First-principles data

güggenite (Cu₂MgO₃) / PBE+D3(BJ) / density of states within about 0.4 eV of the Fermi level: 0.367 states/eV per atom / largest spin moment on one atom: 0.000 μB; vs measured: ordered moment 0.32 μB (for Cu)
Ti5CN4 [I4/m] / DFT-LDA / density of states within about 0.4 eV of the Fermi level: 0.385 states/eV per atom
Ni₂Pd₄Ge₃ [Amm2, no. 38] / DFT (PBEsol) / formation energy: -0.50 eV/atom
Fe₃Mn₃SbP₂ [P6̄, no. 174] / DFT-LDA (remark: doubtful: it includes the strain energy of another functional's geometry) / energy of mixing from MnFeP and MnFeSb in the P-62m structure: -46.13 meV/atom
rhombohedral antimony [R3̄m, no. 166], neutral B interstitial, cell size N_atoms = 32 / DFT (PBEsol) / largest shift of a host atom: 0.782 Å
NbTiC₂ [R3̄m, no. 166], neutral Nb on the Ti site, cell size N_atoms = 28 / DFT (PBE) / density of states within about 0.4 eV of the Fermi level: 0.327 states/eV per atom
Pb₃HgS₄ [Pm3̄m, no. 221] / PET-OMat-S (machine-learned potential) (remark: doubtful: the cell and its end members may not have kept one structure) / energy of mixing from PbS and HgS in the Fm-3m structure: 24.93 meV/atom
ZrSi5C6 [R3], N substituting for C (site 4 of 4), 4.17% N / DFT (PBE) / theoretical widest gap near the Fermi level: 1.048 eV / theoretical gap between filled and empty levels: 0.000 eV
AlGaMgO₄ [Imma, no. 74], neutral missing Mg atom, cell size N_atoms = 28 / PBE+D3(BJ) / theoretical widest gap near the Fermi level: 3.257 eV / theoretical gap between filled and empty levels: 0.091 eV
HfZrSr₂O₆ [I4/m, no. 87] / SevenNet-0 (machine-learned potential) / volume: 14.2 Å³/atom
(010)-oriented BaSb₂ surface [C2/m, no. 12], 12.9 Å thick / DFT (PBE) / density of states within about 0.2 eV of the Fermi level: 0.519 states/eV per atom
ZrHfAs₂ [P6̄m2, no. 187], Sn on the As site (next to 6 Zr), on 1 of 16 sublattice sites / DFT (PBE) / substitution energy: 1.61 eV
(100)-oriented Cu₂SrSb₂ surface [P4/nmm, no. 129], 4.5 Å thick / DFT (PBEsol) / work function: 3.89 eV
Fe3Co3NiPd2 [P31m] / DFT (PBEsol) / lattice constant a: 4.435 Å / lattice constant c: 6.229 Å / density: 9.636 g/cm³ / mean distance to the nearest neighbour: 2.490 Å / shortest distance between two atoms: 2.454 Å
NiAs-type MgTe [P63/mmc], neutral O interstitial, 48-atom cell, Mg-rich / DFT (PBEsol) / formation energy: -1.71 eV
NbTi₄C₂N₃ [R3m, no. 160] / SevenNet-0 (machine-learned potential) / shear modulus (Hill average): 140.5 GPa / Young's modulus (Hill average): 362.8 GPa / elastic constant C11: 466.0 GPa / elastic constant C12: 188.1 GPa / elastic constant C13: 216.9 GPa / elastic constant C33: 430.9 GPa
Ga2AlBN2As2 [Pm] / r2SCAN+rVV10 / density of states within about 0.4 eV of the Fermi level: 0.082 states/eV per atom
niobium disulfide [P6₃/mmc, no. 194], Bi on the Nb site, on 1 of 8 sublattice sites / DFT (PBE) (remark: doubtful: it includes the strain energy of another functional's geometry) / substitution energy: 4.27 eV
TiZrS₄ [P3̄m1, no. 164], neutral missing Zr atom, cell size N_atoms = 24 / PBE+D3(BJ) / mean outward shift of the defect site's first shell of neighbours: -0.045 Å / largest shift of a host atom: 0.047 Å
InCu3O2 [R-3m], neutral Cu vacancy, 24-atom cell / DFT (r2SCAN) (remark: doubtful) / density of states within about 0.4 eV of the Fermi level: 0.153 states/eV per atom
bismuth selenoiodide [Pnma, no. 62] / AM05 (remark: doubtful: it relaxed to a cell whose proportions differ from the given one's by over 8%) / volume: 36.1 Å³/atom; vs measured: volume 32.34 Å³/atom (293 K, diffraction)
SrH₄O₃ [Pmc2₁, no. 26] / HSE06@PBE / theoretical band gap: 6.25 eV
Ni₂Co₆SiGe₃ [Pm, no. 6] / DFT (PBEsol) / density of states within about 0.4 eV of the Fermi level: 0.930 states/eV per atom / spin polarisation near the Fermi level: -21.40 % / largest spin moment on one atom: 0.617 μB / energy of mixing from Co3NiGe2 and Co3NiSi2 in the Pm structure: 7.861 meV/atom
(010)-oriented distorted 1T-niobium ditelluride surface, 7.3 Å thick / DFT (r2SCAN) / density of states within about 0.4 eV of the Fermi level: 0.489 states/eV per atom
YB6 [Pm-3m] / DFT (PBEsol) (remark: doubtful) / density of states within about 0.4 eV of the Fermi level: 0.125 states/eV per atom
(010)-oriented GeSiO₄ surface [Cmmm, no. 65], 12.3 Å thick / HSE06@PBE / electron affinity: 4.75 eV
D019 Ti3Ga [P63/mmc] / SevenNet-l3i5 (machine-learned potential) / volume: 16.3 Å³/atom; vs measured: volume 16.54 Å³/atom (diffraction)
ZnCdO₂ [P3m1, no. 156], N on the O site (site 2 of 8), doped with 12.5% nitrogen / TPSS (remark: doubtful: the moment doesn't fit the electron count, so bands are partly filled on this k-mesh) / net spin moment of the cell: 0.745 μB / largest spin moment on one atom: 0.422 μB
InP, (110) film, about 8 Å thick, with Sb for the outermost P / HSE03 / ionization energy: 4.51 eV
pyrite-type PtP2 [Pa-3] / DFT (PBE) (remark: doubtful: it includes the strain energy of another functional's geometry) / formation energy: -0.71 eV/atom
AlGa₇N₈ [Cm, no. 8], P on the N site (site 2 of 6), on 1 of 24 sublattice sites / HSEsol / theoretical widest gap near the Fermi level: 3.095 eV / theoretical gap between filled and empty levels: 3.095 eV
(111)-oriented L12 Pt₃V surface, 4.5 Å thick / revPBE (remark: doubtful: it includes the strain energy of another functional's geometry) / surface energy: 1.33 J/m2